Simulation summary

ordered Sn₀.₅Ge₀.₅O₂(001) in P4̄2₁m, No. 113 (slab thickness = 18.3 Å) was studied in PBE+D3(BJ) (remark: doubtful: the gap is so narrow that the bands may be crossed or inverted), where its calculated VBM–CBM gap equals 0.06 eV. Within PBE+D3(BJ), a 2D form of ordered In₀.₅Ga₀.₅Te in P6₃mc, No. 186 (1L nanosheet) is found to have a calculated VBM–CBM gap of 1.35 eV. Within r²SCAN, Zr₂HfS₆(101̄0) in P3̄m1, No. 164 (slab thickness = 8.1 Å) is found to have a calculated VBM–CBM gap of 1.57 eV. AlGa₂Sb₃ in P3m1, No. 156 was studied in PBE (remark: doubtful: the gap is so narrow that the bands may be crossed or inverted), where its calculated VBM–CBM gap equals 0.05 eV. Experiment gives MoTe2 (P63/mmc) an optical gap of 1.1 eV (monolayer, direct). A 2D form of hexagonal MoTe₂ (1L nanosheet) was studied in HSE06@PBE, where its calculated VBM–CBM gap equals 1.64 eV. BiSnSbTe₄ in R3m, No. 160 was studied in HSE06, where its calculated VBM–CBM gap equals 0.48 eV. In experiments on bulk PdSi (B31, Pnma), the band gap is 0 eV (a metal, no gap). Within PBEsol, MnP-type PdSi(100) in Pnma, No. 62 (slab thickness = 8.3 Å) is found to have a calculated VBM–CBM gap of 0.00 eV. In experiments on Mg0.5Zn0.5O (alloy), the band gap is 4.5 eV (film, metastable solid solution). Within r²SCAN, ordered Mg₀.₅Zn₀.₅O in P3m1, No. 156 is found to have a calculated VBM–CBM gap of 2.31 eV. Measurements on ZnCdSe2 (alloy, F-43m) find a band gap of 2.1 eV (experimental value quoted from Adachi's 2009 compilation). ZnCdSe2 in P-4m2 was studied in HSE06, where its calculated VBM–CBM gap equals 1.65 eV. Within PBE, CdZn2SSe2 in Cm is found to have a calculated VBM–CBM gap of 0.94 eV. When bulk GeO2 (hexagonal, quartz type, P3121) is measured, the band gap is 6.6 eV. Within HSE06@PBE, α-quartz GeO₂(0001) (slab thickness = 7.6 Å) is found to have a calculated VBM–CBM gap of 4.54 eV. Experimentally, In0.5Ga0.5N (alloy, wurtzite, P63mc) has a band gap of 1.75 eV (film, 295 K, optical absorption). ordered In₀.₅Ga₀.₅N in C2/m, No. 12 was studied in LDA, where its calculated VBM–CBM gap equals 0.25 eV. In experiments on bulk Si (diamond structure, Fd-3m), the band gap is 1.12 eV. The (001) surface of diamond cubic Si in Fd-3m (12.2 Å film, hydrogen-capped) was studied in HSE06@PBE, where its calculated VBM–CBM gap equals 1.73 eV. TaZrTeS3 in Pm was studied in PBE+D3(BJ), where its calculated VBM–CBM gap equals 0.00 eV. ordered NaTa₀.₅Nb₀.₅O₃ in Fm3̄m, No. 225 was studied in HSE06@PBE, where its calculated VBM–CBM gap equals 3.80 eV. Experiment gives CdTe (F-43m) a band gap of 1.49 eV (300 K). Within HSE06@PBE, sphalerite-type CdTe is found to have a calculated VBM–CBM gap of 1.44 eV. Within revTPSS, ZnCd₄MgSe₃S₃ in Pm, No. 6 is found to have a calculated VBM–CBM gap of 1.35 eV. NiFe₅(112̄0) in R3̄m, No. 166 (slab thickness = 5.8 Å) was studied in PBE, where its calculated VBM–CBM gap equals 0.00 eV. A 2D form of PbSb₂Te₄ in R3̄m, No. 166 (2-layer stack) was studied in r²SCAN, where its calculated VBM–CBM gap equals 0.64 eV. Measurements on bulk HfO2 (phase not stated) find a band gap of 5.6 eV. tetragonal HfO₂(100) (slab thickness = 8.9 Å) was studied in LDA, where its calculated VBM–CBM gap equals 3.22 eV. Within HSE06@PBE, a 2D form of MoZrTeO₈ in P3m1, No. 156 (1L nanosheet) is found to have a calculated VBM–CBM gap of 5.25 eV. Within PBE+D3(BJ), a sheet of ZnCl2 in P42/nmc (2 layers) is found to have a calculated VBM–CBM gap of 4.05 eV. Within PBE, TlRbO(100) in P4/nmm, No. 129 (slab thickness = 5.1 Å) is found to have a calculated VBM–CBM gap of 1.28 eV. Within LDA, ordered Sn₀.₂₅Si₀.₇₅(112̄0) in P3m1, No. 156 (4.1 Å layer with hydrogen surface passivation) is found to have a calculated VBM–CBM gap of 2.60 eV.